| Crystal | Symmetry | System | Method | Remark | Theoretical electronic band gap [eV] | observed |
|---|---|---|---|---|---|---|
| Ti2Rh6B | Fm-3m | - | HISS | - | 0.00 | - |
| LaPdGe2Si | I4mm | +2% biaxial strain parallel to (100), zero out-of-plane strain | PBEsol | - | 0.00 | - |
| NbSnSe2 | P-6m2 | - | HSE06 | - | 0.00 | - |
| barium indate | C2/m | - | DD-RSH-CAM | - | 4.35 | Ba2In2O5 (Ima2): optical gap = 2.94 eV (at an unstated temperature, by diffuse reflectance spectroscopy, on a polycrystal) |
| ordered Zr0.5Ti0.5Al | P4/mmm | - | HSE06 | - | 0.00 | - |
| LiPtAl2 | Fm-3m | - | r2SCAN+rVV10 | - | 0.00 | - |
| V4C2PS | P-6m2 | - | optB88-vdW | - | 0.00 | - |
| Mo2Ru3Ag2Rh | Amm2 | cell parameters taken from Mo2Ru3Ir2Rh | HSE06 | - | 0.00 | - |
| ZrTi3Cu4 | P4mm | on the lattice of ZrTi3Au4 | WC | - | 0.00 | - |
| Au7Sn | Fm-3m | - | WC | - | 0.00 | - |
| Cs2LaBiS4 | P2/m | - | TPSSh | - | 2.52 | - |
| Pd3B | P6322 | - | PBEsol | - | 0.00 | Pd3B (Pnma): band gap = 0 eV (metallic, no gap) |
| Ta2V2CN | P-3m1 | - | HSE06 | - | 0.00 | - |
| magnesium acetylide | P4_2/mnm | biaxial ε_∥ = +1%, (001) plane | WC | - | 2.54 | - |
| Cd2HgZnTe4 | P3m1 | - | HISS | - | 1.34 | - |
| ScGaCO | R-3m | - | HSE06 | - | 1.39 | - |
| fluorite-type platinum dialuminide | Fm-3m | ε_[001] = -3.6%, uniaxial | PBEsol | - | 0.00 | unstrained PtAl2 (Fm-3m): band gap = 0 eV (a metal, no gap) |
| copper germanium selenide | Cc | - | HSE06 | doubtful: the result may owe much to the strain of another method's geometry | 0.50 | band gap = 0.81 eV (300 K, optical absorption edge) |
| tetraphosphorus triselenide | Pnma | cell parameters taken from As4Se3 | HSE06+D3(BJ) | - | 2.34 | - |
| Sr2TaNO3 | Cmcm | - | HSE03 | - | 1.81 | - |
| TaB | Cmcm | +0.8% biaxial strain in the (001) plane | HSE06 | - | 0.00 | unstrained TaB (Cmcm): band gap = 0 eV (a metal, no gap) |
| W2CoCu | Pmm2 | cell parameters taken from W2CoPt | r²SCAN | - | 0.00 | - |
| ZnInAsSe | R3m | - | TM | doubtful: the cell isn't fully relaxed | 0.39 | - |
| RuNi2Zn3 | P4/mmm | - | HISS | - | 0.00 | - |